Computed values

Task: estimate the HSEsol result for Mg4Cd8Zn3BeTe16 in I-4.
Answer: formation enthalpy -0.65 eV/atom

Q: What does r²SCAN give for Co$_{2}$AlSi(331) surface in Fm$\bar{3}$m?
A: The surface formation energy is 2.23 J m⁻².

Task: estimate the r2SCAN+rVV10 result for Tl$_{2}$MnCl$_{4}$(101) surface in I4/mmm.
Answer: surface formation energy 0.30 J m⁻²

Q: What does band alignment (HSE06, as a correction to r2SCAN) give for La$_{8}$GaAl$_{7}$O$_{24}$(110) surface in Pm$\bar{3}$m?
A: The barrier height for electron injection from InP (HSE06) is 2.09 eV, the valence-band discontinuity ΔE$_{v}$ seen by holes from InP (HSE06 hybrid functional) is 1.41 eV and the HSE06 barrier min(Φ$_{e}$, Φ$_{h}$) for injection from InP at the most stable surface is 1.41 eV.

Task: estimate the r2SCAN+U result for Al$_{7}$W$_{8}$ReO$_{32}$ in P1.
Answer: maximum local moment m$_{max}$ 1.36 μ_B, saturation magnetisation μ_0M_s 0.00 T and magnetic energy difference ΔE = E$_{other}$ − E$_{FM}$ (lowest-energy other order) -25 meV per magnetic atom

Task: estimate the r²SCAN result for BaZnGeSe$_{4}$ in Ama2.
Answer: K$_{0}$ 29 GPa

Task: estimate the r2SCAN+rVV10 result for Ra$_{4}$CoO$_{6}$ in R$\bar{3}$c.
Answer: mean atomic volume 17.9 Å³ per atom

Task: estimate the r²SCAN result for NdBi in Fm-3m.
Answer: mean atomic volume 34.4 Å³ per atom
Measurements on it find a volume of 33.14 Å³/atom (diffraction).

Task: estimate the r²SCAN result for La$_{2}$Pd$_{3}$Cd(114) surface in Pnma.
Answer: surface formation energy 0.95 J m⁻²

Task: estimate the HSE06 with spin-orbit coupling result for MgGa$_{2}$Se$_{4}$ in I$\bar{4}$.
Answer: HSE06 spin-splitting energy ΔE at the CBM 0.000 meV, coefficient of the k-linear term in the conduction-band-edge spin splitting calculated with HSE06 0.03 eV Å, HSE06 Rashba fraction of the CBM spin texture 0.00 %, valley splitting at the valence band maximum (HSE06) 0.000 meV and offset of the smallest direct gap above the band gap from the HSE06 hybrid functional with spin-orbit interaction 0.00 eV

Q: What does r²SCAN give for WMo7 in Im-3m?
A: The mean atomic volume is 15.7 Å³ per atom.

Task: estimate the r2SCAN+rVV10 result for InSbO$_{3}$ in R$\bar{3}$.
Answer: formation enthalpy -1.40 eV/atom